Calculated properties

| formula | space group | system | measured | theory | remark | result |
|---|---|---|---|---|---|---|
| YCsO$_{2}$ | P6$_{3}$/mmc, no. 194 | - | - | PBEsol | - | calculated widest gap near the Fermi level 2.775 eV; calculated gap between filled and empty levels 2.775 eV |
| PaNa$_{3}$F$_{8}$ | I4/mmm, no. 139 | neutral F monovacancy, 24-atom supercell, elemental reference states | - | SevenNet-l3i5 (machine-learned potential) | - | formation energy 4.24 eV |
| Zn$_{5}$V$_{4}$ | I4/mmm, no. 139 | In substituting for Zn (8-fold site), 6.67% In-doped | - | PBEsol | doubtful: the average over energy may be far from the value at the Fermi level itself, and can even change the other way | density of states within about 0.4 eV of the Fermi level 0.621 states/eV per atom |
| Al$_{4}$CuIr | I422, no. 97 | Ru substituting for Ir, 1 out of 4 | - | PBEsol | - | density of states within about 0.4 eV of the Fermi level 0.425 states/eV per atom |
| zinc-blende InP | F-43m | (110) surface, 14.5 Å film | surface energy 0.86 J/m² (single crystal, (110) face, indentation bend fracture) | PBEsol | - | surface energy 0.68 J/m² |
| HfZrTiNi3Sn3 | Cm | - | - | r2SCAN+rVV10 | doubtful: it includes the strain energy of another functional's geometry | energy of mixing from HfZr2Ni3Sn3 and HfTi2Ni3Sn3 in the Imm2 structure 6.361 meV/atom |
| La$_{2}$SSe$_{2}$ | P-6m2, no. 187 | - | - | PBE | - | lattice constant a 4.638 Å; lattice constant c 9.444 Å |
| ordered Si$_{0.5}$Sn$_{0.5}$ | P6$_{3}$/mmc, no. 194 | (0001)-oriented surface, d$_{slab}$ = 20.7 Å, hydrogen termination | - | TPSS | - | ionization potential 4.56 eV |
| MgZn3O4 | R3m | (11-20) surface, 6.4 Å film | Mg0.25Zn0.75O (alloy, wurtzite, P63mc): band gap 3.8 eV (film, 300 K, optical absorption) | HSEsol | - | calculated smallest direct gap 3.282 eV |
| Hf6C5 | C2/m | (110) surface, 4.7 Å film | - | PBE | - | surface energy 2.78 J/m² |
| Ti7Nb3Si6 | P-62m | Hf substituting for Ti (15-fold site), 1 in 14 | - | WC | doubtful: it includes the strain energy of another functional's geometry | substitution energy -0.17 eV |
| WNbS$_{2}$Se$_{2}$ | P3m1, no. 156 | - | - | PBE+D3(BJ) | - | lattice constant a 3.285 Å; lattice constant c 12.34 Å |
| GaIn$_{2}$Se$_{3}$ | - | two-dimensional crystal | - | PBEsol | - | lattice constant a 3.901 Å; lattice constant b 20.34 Å; mean distance to the nearest neighbour 2.541 Å; height between the outermost atoms 5.350 Å; mean distance from Ga to its 4 nearest neighbours 2.507 Å |
| MoW$_{2}$Ta$_{2}$ | Cm, no. 8 | (010)-oriented surface, 4.5-Å-thick slab | - | r²SCAN | - | mean distance to the nearest neighbour 2.601 Å; distance between the film's outermost nuclei 2.467 Å; shortest distance between two atoms 2.570 Å |
| SrLi$_{4}$Se$_{2}$I$_{2}$ | P4/mmm, no. 123 | neutral I monovacancy (8-fold site), simulation box of 36 atoms | - | PBEsol | - | mean outward shift of the defect site's first shell of neighbours -0.040 Å; largest shift of a host atom 0.059 Å |
| MoWS$_{2}$Se$_{2}$ | Cm, no. 8 | two-dimensional crystal, 1-layer-thick film | - | HSE06@PBE | - | ionization potential 5.59 eV |
| ordered Hf$_{0.5}$Zr$_{0.5}$Se$_{2}$ | C2/m, no. 12 | two-dimensional crystal, 1-layer-thick film | - | PBE | doubtful: it includes the strain energy of another functional's geometry | formation energy -1.35 eV per atom |
| rock-salt TiN | Fm-3m | (110) surface, 6.0 Å film | - | PBEsol | - | mean distance to the nearest neighbour 2.006 Å; distance between the film's outermost nuclei 4.413 Å; shortest distance between two atoms 1.970 Å |
| Sb2MnFeO6 | R3 | - | - | PBEsol | not the ground state | formation energy -1.36 eV per atom |
| Pb2SO | - | sheet | - | PBEsol | - | mean electron effective mass 0.70 electron masses |
| BiSbSe$_{2}$Te | C2/m, no. 12 | - | - | SevenNet-0+D3(BJ) (machine-learned potential) | - | shear modulus (Hill average) 14.17 GPa; Young's modulus (Hill average) 38.42 GPa; Poisson's ratio (Hill average) 0.355 |
| Mg3Zn5O8 | Imm2 | neutral O vacancy (site 4 of 4), 32-atom cell, from the pure elements | - | PBE | - | formation energy 4.12 eV |
| 4H-Cu | P6$_{3}$/mmc, no. 194 | neutral O at an interstitial site, simulation box of 36 atoms | - | PBEsol | - | density of states within about 0.4 eV of the Fermi level 0.286 states/eV per atom |
| orthorhombic tridymite (SiO$_{2}$) | C222$_{1}$, no. 20 | - | a = 5.034, b = 8.755, c = 8.212 Å (diffraction, on the paper's own axes) | PBEsol | - | lattice constant a 4.990 Å; lattice constant b 8.841 Å; lattice constant c 8.320 Å |